With PET-OMat-S (machine-learned potential), we obtain for D022 VAl$_{3}$ [I4/mmm] ([100]–[001] shear strain: +2.25%) a lowest ω$_{opt}$(Γ) (< 0 if imaginary) of 221.7 cm-1. With vdW-DF-cx, we obtain for Sr3TiAl2O9 [P-3m1] (+1% biaxial strain in the (0001) plane) a DOS within ~0.4 eV of E$_{F}$ of 0.568 states/eV per atom. With DFT-r2SCAN, we obtain for orthorhombic HgZn$_{2}$SeTe$_{2}$ [Imm2] an electron effective mass m* of 0.07 mₑ. When unstrained ZrSi2 (Cmcm) is measured, the volume is 16.71 Å³/atom (diffraction). Calculations on ZrSi2 [Cmcm] (-2% biaxial strain in the (001) plane) with OFR2 yield a V/N of 16.1 Å³/atom. With DFT-PBEsol, we obtain for cubic Ca$_{2}$ScTaO$_{6}$ [Fm$\bar{3}$m] a ΔE$_{f}$ of -3.15 eV/atom. Calculations on hexagonal CaPt$_{6}$B$_{2}$ [P6/mmm] with DFT-HSE06 (remark: doubtful: it includes the strain energy of another functional's geometry) yield a ΔE$_{f}$ of -0.70 eV/atom. Calculations on rock-salt RaSe [Fm$\bar{3}$m] with PET-MAD-S 1.6+D3(BJ) (machine-learned potential) yield a ΔE$_{f}$ of -2.13 eV/atom. With DFT-r2SCAN, we obtain for orthorhombic Ba$_{2}$Au$_{2}$Sn [Immm] ((100)-plane biaxial strain: -3%) a unit-cell parameter a of 4.980 Å, a unit-cell parameter b of 6.375 Å, a lattice parameter c of 9.313 Å, a crystallographic density D$_{x}$ of 8.843 g/cm³, an avg. NN distance r$_{NN}$ of 3.056 Å and a shortest bond length from Ba to its first coordination sphere of 3.278 Å. Calculations on Lu2OSeF2 [R-3m] (-2% biaxial strain in the (11-20) plane) with SevenNet-l3i5 (machine-learned potential) yield a V/N of 14.5 Å³/atom. Calculations on LaAuSbH [P3m1] with DFT-HSE06 yield a highest Gamma-point phonon wavenumber of the calculated cell of 1354 cm-1. With RPA@r2SCAN, we obtain for trigonal NaPbIrH$_{6}$ [P3m1] a ΔE$_{f}$ of -0.07 eV/atom. Calculations on monoclinic MoTiSiGe$_{3}$ [C2] with AM05 yield a ΔE$_{f}$ of -0.42 eV/atom.